With PBEsol, we obtain for hexagonal ScZr2CS2 (P63mc) a formation energy per atom of -1.6 eV/atom.
Calculations on hexagonal SrAgP (P63/mmc) with PBE yield a formation energy per atom of -0.8 eV/atom.
With PBE, we obtain for cubic AuBe (Pm-3m) a formation energy per atom of -0.1 eV/atom.
Calculations on cubic BiScF6 (Fm-3m) with PBE yield a formation energy per atom of -3.2 eV/atom.
With r2SCAN, we obtain for TaMoC (Pna21) (no spin) a formation energy per atom of -0.4 eV/atom.
With r²SCAN+U+rVV10, we obtain for orthorhombic VBrCl (Pbcm) a formation energy per atom of -1.3 eV/atom.
Calculations on tetragonal FrRaBiThO6 (P4/nmm) with r2SCAN yield a formation energy per atom of -2.5 eV/atom.
Calculations on orthorhombic CsGeCl3 (Cmc21) with HSEsol yield a formation energy per atom of -1.4 eV/atom.
With PBEsol, we obtain for monoclinic Bi5Re2O12 (C2/m) a formation energy per atom of -1.4 eV/atom.
Calculations on rhombohedral K3As11 (R3) with r²SCAN+rVV10 yield a formation energy per atom of -0.2 eV/atom.
With r²SCANh, we obtain for orthorhombic Ba4As2O (Aem2) a formation energy per atom of -1.8 eV/atom.
Calculations on rhombohedral Fe8Sb (R-3) with r2SCAN yield a formation energy per atom of 0.0 eV/atom.
With r2SCAN, we obtain for triclinic La3YMg2Hf2O12 (P1) a formation energy per atom of -3.6 eV/atom.
Experiment gives WTe2 (Pmn21) a formation enthalpy of -38 kJ/mol (single crystal, 298.15 K, fluorine combustion calorimetry). Calculations on orthorhombic WTe2 (Pnma) with PBE yield a formation energy per atom of -0.1 eV/atom.
Calculations on hexagonal NiBe3Al2 (P63/mmc) with PBEsol yield a formation energy per atom of -0.3 eV/atom.
With r²SCAN+rVV10, we obtain for trigonal PdTeS (P3m1) a formation energy per atom of -0.3 eV/atom.
Calculations on tetragonal Ca13Ni2Pb2 (I4/mmm) with r2SCAN yield a formation energy per atom of -0.2 eV/atom.
With PBE, we obtain for TaVB4 (Immm) a formation energy per atom of -0.7 eV/atom.
Calculations on orthorhombic CaPbMn2O6 (Pmn21) with r²SCAN+U yield a formation energy per atom of -2.0 eV/atom.
With r2SCAN, we obtain for monoclinic Cs2NaFe(CN)6 (P21/c) a formation energy per atom of -0.2 eV/atom.
Measurements on MoO2Br2 (phase not stated) find a formation enthalpy of -150.4 kcal/mol (298 K). With rev-vdW-DF2, we obtain for orthorhombic MoO2Br2 (Fmm2) a formation energy per atom of -1.4 eV/atom.
When CsCdBr3 (P63/mmc) is measured, the formation enthalpy is -743 kJ/mol (powder, 298.1 K, solution calorimetry). With r²SCAN+rVV10, we obtain for cubic CsCdBr3 a formation energy per atom of -1.5 eV/atom.
Calculations on tetragonal BaPa2O6 (P4/mmm) with r2SCAN yield a formation energy per atom of -3.8 eV/atom.
Calculations on tetragonal CuMnF4 (I4/mcm) with r²SCAN+U yield a formation energy per atom of -2.4 eV/atom.
Calculations on monoclinic CsMn3Te4 (P2) with PBE yield a formation energy per atom of -0.4 eV/atom.
With r2SCAN, we obtain for orthorhombic Y2B7C (Pmc21) a formation energy per atom of -0.6 eV/atom.
Calculations on Na2NiCrF7 (Imma) with r²SCAN+U yield a formation energy per atom of -2.9 eV/atom.
With r²SCAN+rVV10, we obtain for GdYS3 (Cmcm) a formation energy per atom of -2.4 eV/atom.
With r2SCAN, we obtain for Na2AgSbS4 (I-42m) a formation energy per atom of -0.6 eV/atom.
With r2SCAN, we obtain for orthorhombic SrMgSn (Pnma) a formation energy per atom of -0.7 eV/atom.
Calculations on monoclinic La2MnVO6 (P21/c) with PBE yield a formation energy per atom of -2.7 eV/atom.
Calculations on orthorhombic RuAl2 (Fddd) with PBE yield a formation energy per atom of -0.7 eV/atom.